crystal	symmetry	system	experiment	functional	result
Sc4Hf3O12	P-1	-	-	HSE	computed least direct gap 6.08 eV
Ba2ZnP2	Ibam	-	-	HSE	computed least direct gap 1.43 eV
CaGaAlSe<sub>4</sub>	I-4	-	-	HSE	computed least direct gap 3.72 eV; density 3.96 g/cm³
CaLuCuTe<sub>3</sub>	R3m	-	-	HSE	computed least direct gap 2.31 eV
YAlO<sub>3</sub>	Pnma	-	-	HSE	computed least direct gap 7.36 eV
LiBH<sub>4</sub>	P6<sub>3</sub>	-	-	HSE	computed least direct gap 8.39 eV
jacobsite (MnFe<sub>2</sub>O<sub>4</sub>)	-	-	density = 5 g/cm³ (spinel, X-ray density)	HSE	computed least direct gap 1.64 eV; density 4.97 g/cm³; energy above competing phases -37 meV/atom
Li<sub>4</sub>AlVN<sub>4</sub>	P2/m	no spin	-	HSE	computed least direct gap 0.89 eV; density 3.29 g/cm³
RbYTe<sub>2</sub>	P6<sub>3</sub>/mmc	-	-	HSE	computed least direct gap 2.92 eV
Mn2Rh4Se3S5	Cm	-	-	r²SCAN	computed least direct gap 0.80 eV
CsFeSiO4	Pna21	-	-	r2SCAN+U	computed least direct gap 3.46 eV
BaLu2HfO6	R3	-	-	HSE	computed least direct gap 6.12 eV; computed band gap with spin-orbit coupling 6.09 eV; density 8.78 g/cm³; energy above competing phases 83 meV/atom
CuHfNS	R-3m	-	-	HSE	computed least direct gap 2.87 eV
Li<sub>4</sub>MgP<sub>2</sub>	R-3m	-	-	HSE	computed least direct gap 2.07 eV
2H-AgGaO2	P63/mmc	-	AgGaO2 (Pna21): band gap = 2.2 eV (powder)	HSE	computed least direct gap 3.42 eV
SiSCl<sub>2</sub>	C2/m	-	-	r2SCAN+D4	computed least direct gap 4.53 eV
CaCrF<sub>6</sub>	R-3	-	-	r2SCAN+U	computed least direct gap 1.25 eV
SnWO<sub>4</sub>	C2/c	-	SnWO4 (β, P213): band gap = 2.7 eV (approximate)	r²SCAN	computed least direct gap 2.81 eV
Rb<sub>2</sub>HfZr<sub>3</sub>O<sub>9</sub>	R-3m	-	-	r²SCAN	computed least direct gap 3.55 eV
CrBr<sub>2</sub>	C2/m	-	-	r2SCAN+rVV10	computed least direct gap 0.93 eV
Sr<sub>2</sub>LaTa<sub>3</sub>O<sub>11</sub>	Immm	-	-	HSE	computed least direct gap 4.72 eV; density 7.04 g/cm³; energy above competing phases 19 meV/atom
TlAuS<sub>2</sub>	Cmcm	-	-	HSE	computed least direct gap 1.39 eV
cubic KTaO<sub>3</sub>	-	-	smallest direct gap = 4.35 eV (single crystal, spectroscopic ellipsometry), density = 7.022 g/cm³ (cubic perovskite, calculated from crystal structure)	r2SCANh	computed least direct gap 4.07 eV; density 7.06 g/cm³; energy above competing phases -86 meV/atom
Tl<sub>3</sub>SrBr<sub>5</sub>	P4<sub>1</sub>	-	-	HSE	computed least direct gap 3.92 eV; computed band gap with spin-orbit coupling 3.67 eV
LiCuO2	C2/m	-	-	HSE	computed least direct gap 2.77 eV
CsCl-type CsAu	-	-	optical gap = 2.6 eV (optical absorption), density = 7.065 g/cm³ (CsCl type)	HSEsol	computed least direct gap 1.67 eV; computed band gap with spin-orbit coupling 1.02 eV; density 7.28 g/cm³; energy above competing phases 36 meV/atom
Al2W3O12	R32	-	-	GGA-PBE	computed least direct gap 4.12 eV
CdPdCl<sub>6</sub>	R3	-	-	r²SCAN	computed least direct gap 1.75 eV
Yb2GeS4	P21/m	-	-	HSE	computed least direct gap 1.84 eV
tetragonal ZrOS	P4/nmm	-	-	GGA-PBE	computed least direct gap 0.79 eV
MgInGaTe<sub>4</sub>	R3m	-	-	HSE	computed least direct gap 0.66 eV
Pb<sub>2</sub>OI<sub>2</sub>	P2<sub>1</sub>/m	-	-	HSE	computed least direct gap 1.68 eV